When Li2Cu5Si4O14 in P-1, #2 is calculated with HSE06, the computed E_g (direct) is 4.13 eV, the density is 4.00 g/cm3 and the signed distance to the hull of all other phases (positive above) is 8 meV/atom.
We ran rev-vdW-DF2 on As2Se2S in C2/m and found that its computed E_g (direct) is 0.62 eV.
When K2Mg3H8 in C2/m, #12 is calculated with HSE06, the computed E_g (direct) is 4.75 eV.
When α-PbO2-type germanium dioxide is calculated with HSE06, the computed E_g (direct) is 3.98 eV and the computed band gap including spin-orbit coupling is 3.98 eV. As measured, GeO2 (rutile, P42/mnm) has a band gap of 4.68 eV.
We ran HSE06 on MgHgSi2P4 in I-4, #82 and found that its computed E_g (direct) is 2.22 eV.
We ran HSE06 on chalcopyrite silver gallium telluride and found that its computed E_g (direct) is 1.25 eV and its computed band gap including spin-orbit coupling is 1.02 eV. Measurements on it find a band gap of 1.15 eV and a band gap of 1.32 eV (chalcopyrite, direct).
When Sr2ScF7 in P21/c is calculated with HSE06, the computed E_g (direct) is 9.05 eV.
When monoclinic potassium tetrafluoroargentate(II) is calculated with HSE06, the computed E_g (direct) is 3.47 eV.